Simulation summary

In6GaSb7 (No. 160) was studied in r2SCAN meta-GGA (remark: without LO-TO splitting), where its highest zone-center phonon frequency equals 205 cm-1.

LaLuY2O6 (No. 6) (+1% uniaxial strain along [100], other dimensions held) was studied in r2SCAN meta-GGA (remark: without LO-TO splitting), where its highest zone-center phonon frequency equals 582 cm-1.

Within r2SCAN meta-GGA, RbCa2Cl5 (No. 71) (at 4.5 GPa) (remark: without LO-TO splitting) is found to have a highest zone-center phonon frequency of 309 cm-1.

Within PET-MAD-S 1.6 (machine-learned potential), MgZr2Ti (No. 123) (remark: without LO-TO splitting) is found to have a highest zone-center phonon frequency of 216 cm-1.

Ba2TlIO6 (R-3) was studied in MACE-MPA-0 (machine-learned potential) (remark: without LO-TO splitting), where its highest zone-center phonon frequency equals 615 cm-1.

Ba2LaRuO6 (No. 148) (+2% uniaxial strain along [0001], other dimensions held) was studied in HSE06 hybrid DFT (remark: not the ground state; without LO-TO splitting), where its highest zone-center phonon frequency equals 745 cm-1.

Within SevenNet-0 (machine-learned potential), SrAg2O2 (P-3m1) (remark: without LO-TO splitting) is found to have a highest zone-center phonon frequency of 374 cm-1.

Within r2SCAN meta-GGA, Ba2Au (No. 164) (+4.5% shear strain between [11-20] and [0001]) (remark: without LO-TO splitting) is found to have a highest zone-center phonon frequency of 85 cm-1.

PdSe2F (No. 20) (+1% uniaxial strain along [100]) was studied in GGA-PBEsol (remark: without LO-TO splitting), where its highest zone-center phonon frequency equals 314 cm-1.

YHfIr2 (No. 123) was studied in GGA-PBEsol (remark: without LO-TO splitting), where its highest zone-center phonon frequency equals 196 cm-1.

Within GGA-PBEsol, HfV2C2 (No. 166) (remark: without LO-TO splitting) is found to have a highest zone-center phonon frequency of 634 cm-1.

Within r2SCAN meta-GGA, YGaAl3N5 (Imm2) (+1.5% biaxial strain in the (100) plane, other dimensions held) (remark: without LO-TO splitting) is found to have a highest zone-center phonon frequency of 774 cm-1.

Within r2SCAN meta-GGA, SrCu2O2 (No. 141) (-1% uniaxial strain along [001]) (remark: without LO-TO splitting) is found to have a highest zone-center phonon frequency of 622 cm-1.

Within GGA-PBEsol, Rh2AgGe (P4/mmm) (remark: without LO-TO splitting) is found to have a highest zone-center phonon frequency of 272 cm-1.

Within PET-MAD-S 1.6 (machine-learned potential), antiperovskite Sc3InN (No. 221) (remark: without LO-TO splitting) is found to have a highest zone-center phonon frequency of 450 cm-1.

Within DFT-LDA, hexagonal WSi2 (+1% uniaxial strain along [1-100]) (remark: without LO-TO splitting) is found to have a highest zone-center phonon frequency of 425 cm-1. When WSi2 (I4/mmm) is measured, the highest zone-centre phonon is 450 cm⁻¹ (film, Raman scattering).

2H-Si0.5Ge0.5 was studied in PET-OMat-S (machine-learned potential) (remark: without LO-TO splitting), where its highest zone-center phonon frequency equals 398 cm-1. In the lab, Si0.5Ge0.5 (diamond-type random alloy, Fd-3m) shows a highest zone-centre phonon of 490 cm⁻¹ (film, 300 K, Raman scattering).

Within r2SCAN meta-GGA, CaTi2Ir2 (I4/mmm) (remark: without LO-TO splitting) is found to have a highest zone-center phonon frequency of 299 cm-1.

Within r²SCAN+rVV10, Ti2SSeTe2 (No. 156) (remark: without LO-TO splitting) is found to have a highest zone-center phonon frequency of 341 cm-1.

TaCo2Al (No. 225) (-2.25% biaxial strain in the (001) plane) was studied in GGA-PBEsol (remark: without LO-TO splitting), where its highest zone-center phonon frequency equals 342 cm-1.

Within GGA-PBEsol, SrCa2Al (No. 123) (remark: without LO-TO splitting) is found to have a highest zone-center phonon frequency of 210 cm-1.

Within HISS, SrCu2SiS4 (No. 121) (+3.6% biaxial strain in the (001) plane, other dimensions held) (remark: without LO-TO splitting) is found to have a highest zone-center phonon frequency of 517 cm-1.

Within GGA-PBEsol, LaSc2Zn (No. 99) (remark: without LO-TO splitting) is found to have a highest zone-center phonon frequency of 201 cm-1.

LaScPt2 (No. 38) (on the lattice of LaYPt2) was studied in PET-MAD-S 1.6 (machine-learned potential) (remark: without LO-TO splitting), where its highest zone-center phonon frequency equals 158 cm-1.

LiNaAl2S4 (No. 82) was studied in GGA-PBEsol (remark: without LO-TO splitting), where its highest zone-center phonon frequency equals 441 cm-1.

Within MACE-MPA-0 (machine-learned potential), Ti3Ir2NiZnAl2 (No. 38) (remark: without LO-TO splitting) is found to have a highest zone-center phonon frequency of 293 cm-1.

Within MACE-MPA-0 (machine-learned potential), Mn4HgSTe4 (No. 160) (remark: not the ground state; without LO-TO splitting) is found to have a highest zone-center phonon frequency of 262 cm-1.

Within rVV10, CoFBr (P21/m) (remark: without LO-TO splitting) is found to have a highest zone-center phonon frequency of 351 cm-1.

Within r²SCAN+D3(BJ)-ATM, cubic CaSiO3 perovskite (remark: without LO-TO splitting) is found to have a highest zone-center phonon frequency of 749 cm-1.

Within r2SCAN meta-GGA, InTaO4 (C2/m) (remark: without LO-TO splitting) is found to have a highest zone-center phonon frequency of 911 cm-1. As measured, InTaO4 (P2/c) has a highest zone-centre phonon of 829 cm⁻¹ (powder, Raman scattering).

Within GGA-PBEsol, BiTeS (No. 12) (+3.6% uniaxial strain along [010]) (remark: without LO-TO splitting) is found to have a highest zone-center phonon frequency of 180 cm-1.

TiV2S4Se2 (No. 164) (on the lattice of TiSn2S4Se2) was studied in rVV10 (remark: without LO-TO splitting), where its highest zone-center phonon frequency equals 285 cm-1.